{"compound": "HfCrNb2C4", "space_group": "C2/m", "system": "spin-restricted", "method": "PBEsol", "average volume per atom [Å3/atom]": 10.6}
{"compound": "C6H4ClN3", "space_group": "P-1", "system": "under 1 GPa pressure", "method": "r2SCAN+D3(BJ)", "average volume per atom [Å3/atom]": 9.8, "lab value": "C6H4ClN3 (P-1) at ambient pressure: volume = 10.63 Å³/atom (100 K, diffraction)"}
{"compound": "BaBiF6", "space_group": "C2/m", "method": "LDA", "average volume per atom [Å3/atom]": 14.9}
{"compound": "La4Rh2Cu3Au", "space_group": "Cm", "system": "-1% biaxial strain in the (001) plane", "method": "PBEsol", "average volume per atom [Å3/atom]": 21.6}
{"compound": "δ-WC", "method": "PBEsol", "average volume per atom [Å3/atom]": 10.3, "lab value": "volume = 10.38 Å³/atom (300 K, diffraction)"}
{"compound": "hcp Co", "method": "MACE-MPA-0 (machine-learned potential)", "average volume per atom [Å3/atom]": 10.9, "lab value": "volume = 11.08 Å³/atom (diffraction)"}
{"compound": "BaNiO2", "space_group": "Cmcm", "method": "MACE-MPA-0 (machine-learned potential)", "average volume per atom [Å3/atom]": 16.6, "lab value": "volume = 15.58 Å³/atom (diffraction)"}
{"compound": "WMo2TiSe8", "space_group": "P3m1", "system": "+2.4% axial strain in the [11-20] direction", "method": "rVV10", "average volume per atom [Å3/atom]": 21.9}
{"compound": "Ca2TiSnO6", "space_group": "Fm-3m", "method": "r2SCAN+rVV10", "average volume per atom [Å3/atom]": 12.1}
{"compound": "Sr2RuCuZn6", "space_group": "C2/m", "system": "(001)-plane biaxial strain: +2%", "method": "HSE06", "average volume per atom [Å3/atom]": 21.6}
{"compound": "Ag2CO3", "space_group": "P21/m", "system": "+0.75% uniaxial strain along [100]", "method": "PET-MAD-S 1.6 (machine-learned potential)", "average volume per atom [Å3/atom]": 12.6, "lab value": "unstrained Ag2CO3 (P21/m): volume = 12.57 Å³/atom (diffraction)"}
{"compound": "Dy2CuGa", "space_group": "P4/mmm", "method": "SevenNet-l3i5 (machine-learned potential)", "remark": "not the ground state", "average volume per atom [Å3/atom]": 21.8}
{"compound": "FeCo3Pt", "space_group": "P21/m", "method": "PET-OMat-S (machine-learned potential)", "average volume per atom [Å3/atom]": 12.1}
{"compound": "NaH6PO6", "space_group": "P212121", "method": "r2SCAN", "average volume per atom [Å3/atom]": 9.5, "lab value": "volume = 9.77 Å³/atom (diffraction)"}
{"compound": "Sc4RhNi2Ga", "space_group": "R-3m", "method": "PBEsol", "average volume per atom [Å3/atom]": 16.3}
{"compound": "Al2SnS", "space_group": "I-42d", "method": "PBEsol", "average volume per atom [Å3/atom]": 24.5}